According to PBEsol, Zr2N (No. 141) (+1.5% (001) biaxial strain) (remark: without LO-TO splitting) has a top zone-centre optical mode of 554 1/cm. According to PBEsol, NiAu2CuSn2 (No. 71) (under uniaxial strain of +0.75% in the [001] direction) (remark: without LO-TO splitting) has a top zone-centre optical mode of 192 1/cm. According to HISS+SOC, ScAuS2 (No. 156) (remark: without LO-TO splitting) has a top zone-centre optical mode of 397 1/cm. According to PET-OMat-S (machine-learned potential), NaO3 (P21) (-1% uniaxial strain along [001]) (remark: without LO-TO splitting) has a top zone-centre optical mode of 1053 1/cm. At the HSE06 level, InAl3P3Bi (No. 156) (P = 4.5 GPa) (remark: without LO-TO splitting) shows a top zone-centre optical mode of 479 1/cm. At the SevenNet-l3i5 (machine-learned potential) level, Ba2AuCu (No. 225) (with the lattice vectors of Ca2AuCu) (remark: without LO-TO splitting) shows a top zone-centre optical mode of 113 1/cm. At the MACE-MPA-0 (machine-learned potential) level, Na2Pd3 (No. 71) (remark: without LO-TO splitting) shows a top zone-centre optical mode of 220 1/cm. According to PET-OMat-S (machine-learned potential), Sn3As4 (No. 220) (remark: without LO-TO splitting) has a top zone-centre optical mode of 216 1/cm. According to PBEsol, LiTi2As3 (P-4m2) (remark: without LO-TO splitting) has a top zone-centre optical mode of 439 1/cm. At the PBEsol level, Ru (uniaxial [1-100] strain of +2%, laterally clamped) (remark: without LO-TO splitting) shows a top zone-centre optical mode of 257 1/cm. According to PBEsol, Al3Ni2 (No. 71) (+1% (100) biaxial strain) (remark: without LO-TO splitting) has a top zone-centre optical mode of 352 1/cm. According to HSE06, Sc2HfSnC (No. 123) (remark: without LO-TO splitting) has a top zone-centre optical mode of 555 1/cm. At the SevenNet-l3i5 (machine-learned potential) level, CdHfN2 (R-3m) (on the lattice of MgHfN2) (remark: without LO-TO splitting) shows a top zone-centre optical mode of 704 1/cm. At the PET-MAD-S 1.6+D3(BJ) (machine-learned potential) level, Te4Sb3AsI4 (No. 8) (remark: without LO-TO splitting) shows a top zone-centre optical mode of 185 1/cm. At the PET-OMAD-S (machine-learned potential) level, Ti2Pt2GeSi (P-4m2) (remark: without LO-TO splitting) shows a top zone-centre optical mode of 342 1/cm. According to PBEsol, TiNbZn2 (No. 123) (under uniaxial strain of -1% in the [100] direction) (remark: without LO-TO splitting) has a top zone-centre optical mode of 294 1/cm. At the HSE06 level, Sc3CoPd2 (No. 123) (remark: without LO-TO splitting) shows a top zone-centre optical mode of 249 1/cm. At the PET-OMat-S+D3(BJ) (machine-learned potential) level, Cs2AgAuTe2 (No. 187) (under uniaxial strain of -1% in the [0001] direction) (remark: without LO-TO splitting) shows a top zone-centre optical mode of 141 1/cm. At the r2SCAN level, BeCuAgGeS4 (I-4) (on the lattice of BeCuAgGeSe4) (remark: without LO-TO splitting) shows a top zone-centre optical mode of 423 1/cm. According to r2SCAN+rVV10, SnSb2Te4 (R-3m) (-1.5% uniaxial strain along [1-100]) (remark: without LO-TO splitting) has a top zone-centre optical mode of 170 1/cm. In the lab, unstrained SnSb2Te4 (rhombohedral septuple-layer, R-3m) shows a highest zone-centre phonon of 162.4 cm⁻¹ (single crystal, 300 K, Raman). According to HSE06, MgLuNO (No. 51) (remark: without LO-TO splitting) has a top zone-centre optical mode of 554 1/cm. According to r2SCAN, ordered GaP0.2Sb0.8 (No. 82) (remark: without LO-TO splitting) has a top zone-centre optical mode of 335 1/cm. According to Stillinger-Weber (force field), Cd6HgS6Se (No. 160) (remark: without LO-TO splitting) has a top zone-centre optical mode of 379 1/cm. At the PET-OMat-S (machine-learned potential) level, Sr2CaO3 (P-3m1) (-0.5% biaxial strain in the (0001) plane) (remark: without LO-TO splitting) shows a top zone-centre optical mode of 454 1/cm. At the PBEsol level, Ge2BiSbTe5 (No. 8) (remark: without LO-TO splitting) shows a top zone-centre optical mode of 159 1/cm. At the r2SCAN level, Mn3Mg2STe4 (No. 160) (remark: not the ground state; without LO-TO splitting) shows a top zone-centre optical mode of 361 1/cm. At the HSE06 level, NbCoNiSi2 (No. 119) (remark: doubtful; without LO-TO splitting) shows a top zone-centre optical mode of 550 1/cm. At the r2SCAN level, CaSiF6 (No. 225) (remark: without LO-TO splitting) shows a top zone-centre optical mode of 717 1/cm. At the vdW-DF3-opt2 level, BaSrCa2Bi2O (No. 107) (remark: without LO-TO splitting) shows a top zone-centre optical mode of 291 1/cm. According to PBEsol, BSi2As (No. 122) (-0.75% (001) biaxial strain) (remark: without LO-TO splitting) has a top zone-centre optical mode of 755 1/cm. According to r2SCAN+D3(BJ), BiSI (No. 156) (remark: without LO-TO splitting) has a top zone-centre optical mode of 240 1/cm. Experiment gives BiSI (Pnma) a highest zone-centre phonon of 284 cm⁻¹ (film, Raman). According to PET-OMat-S (machine-learned potential), Au3Ga2 (No. 164) (remark: without LO-TO splitting) has a top zone-centre optical mode of 154 1/cm.